First-principles data

CsPbCO$_{3}$F (space group P-6m2, No. 187), Si$_{\mathrm{C}}$, on 1 of 6 sublattice sites by hybrid DFT (HSE06) (remark: doubtful: the cell's symmetry or starting geometry may have kept it from a lower structure) => calculated largest energy gap near the Fermi level 4.832 eV, calculated highest occupied to lowest unoccupied eigenvalue gap 4.832 eV [observed: undoped CsPbCO3F (P-6m2): band gap 4.15 eV]
zinc-blende aluminium phosphide (space group F-43m, No. 216), Sb$_{\mathrm{P}}$, on 1 of 27 sublattice sites by PBE0-1/3 => calculated largest energy gap near the Fermi level 3.380 eV, calculated highest occupied to lowest unoccupied eigenvalue gap 3.380 eV [observed: undoped AlP (F-43m): band gap 2.45 eV (300 K)]
KNbO$_{3}$ (potassium niobium oxide) (space group P4mm, No. 99) by revM06 => calculated largest energy gap near the Fermi level 5.011 eV, calculated highest occupied to lowest unoccupied eigenvalue gap 5.011 eV
fergusonite YNbO4 (space group C2/c) by DSH => calculated largest energy gap near the Fermi level 6.480 eV, calculated highest occupied to lowest unoccupied eigenvalue gap 6.480 eV [observed: band gap 4.55 eV (monoclinic fergusonite, powder, UV-vis diffuse reflectance)]
GaAl$_{2}$P$_{3}$ (space group P6$_{3}$mc, No. 186), neutral Vac$_{\mathrm{P}}$ (next to 4 Al), 36-atom simulation cell by hybrid DFT (HSE06) => calculated largest energy gap near the Fermi level 1.289 eV, calculated highest occupied to lowest unoccupied eigenvalue gap 0.000 eV, net spin magnetisation per cell 1 Bohr magnetons, largest atomic spin magnetic moment 0.072 Bohr magnetons
BaTa$_{6}$O$_{16}$ (space group Amm2, No. 38), Ru$_{\mathrm{Ta}}$ (site 4 of 4), 8.33% Ru doping by BEEF-vdW (remark: doubtful) => calculated largest energy gap near the Fermi level 0.738 eV
InCdGaF6 (space group P312) by DFT (r2SCAN) => calculated largest energy gap near the Fermi level 2.953 eV, calculated highest occupied to lowest unoccupied eigenvalue gap 2.953 eV
Pb2Sn3HgS6 (space group P1), neutral Hg-on-Pb antisite (site 2 of 2), 36-atom cell by SCAN0 (remark: doubtful) => calculated largest energy gap near the Fermi level 1.458 eV, calculated highest occupied to lowest unoccupied eigenvalue gap 1.458 eV